SevenNet-0+D3(BJ) (machine-learned potential) predicts that CdAl2SnO6 (P-3m1) (remark: without LO-TO splitting) has a highest phonon wavenumber at q = 0 (without LO–TO splitting) of 863 cm^-1.

WC predicts that L12 FeCu3 (Pm-3m, No. 221) (remark: not the ground state; without LO-TO splitting) has a highest phonon wavenumber at q = 0 (without LO–TO splitting) of 280 cm^-1.

DFT-LDA gives BaSi2 (P4332) (remark: without LO-TO splitting) a highest phonon wavenumber at q = 0 (without LO–TO splitting) of 376 cm^-1. In experiments on BaSi2 (orthorhombic, Pnma), the highest zone-centre phonon is 486 cm⁻¹ (film, Raman microscopy).

r2SCAN meta-GGA gives Ga4PAs2Sb (I-4, No. 82) (remark: without LO-TO splitting) a highest phonon wavenumber at q = 0 (without LO–TO splitting) of 338 cm^-1.